First-principles data

compound  space group  case  functional  result  measured
Ag3Au2In5Se10  Cm  -  HSE06  theoretical least direct gap 1.42 eV  -
CuFeCl4  P-42c  -  r2SCAN+U+rVV10  formation energy -0.90 eV/atom  -
Sc$_2$KF$_7$  #65  -  r²SCAN  density 3.40 g/cm³; cohesive energy 5.53 eV/atom  -
ScLiS$_2$  #166  -  PBE  density 2.68 g/cm³; energy above competing phases -71 meV/atom; cohesive energy 4.75 eV/atom  -
RbSm2NiO5  No. 62  -  r2SCAN+U  density 6.78 g/cm³  -
WBaRa$_2$O$_6$  #87  -  r²SCAN  theoretical band gap 3.09 eV  -
K$_2$Si$_2$O$_5$  #41  -  r²SCAN  volume 16.4 Å³/atom  K2Si2O5 (Cc): volume = 15.15 Å³/atom (150 K, diffraction)
ULa$_3$S$_4$  #65  -  PBE  magnetic moment 0.00 μB/atom  -
Be$_3$FeTc$_2$  #194  no spin  r²SCAN  shear modulus 147 GPa; Young's modulus 367 GPa  -
NiLiKP$_2$  #63  -  HSE06  theoretical least direct gap 1.57 eV  -
AuLiCs$_2$S$_2$  #66  -  r2SCAN, on the structure from r2SCAN+rVV10  electronic permittivity in r2SCAN 4.07  -
Y$_3$Eu$_3$O$_2$N$_4$  #123  -  r²SCAN  bulk modulus 134 GPa  -
TlFeSe2  C2/m  -  r2SCAN, by a search for non-collinear orders  net moment with spins free to turn 0.00 μB per formula unit  -
TiClF$_3$  #12  -  r2SCAN+rVV10  formation energy -3.22 eV/atom  -
Sn$_2$Hf$_5$S$_{12}$  #12  -  the learned potential PET-MAD, at its own relaxed structure and not DFT's  volume, as a learned potential alone relaxes it 25.08 Å³ per atom; formation energy, as a learned potential alone relaxes it -1.518 eV per atom; energy above rivals, as a learned potential alone relaxes it 14 meV per atom  -
BiSbB$_2$O$_6$  #7  -  HSE06  theoretical band gap 4.83 eV  -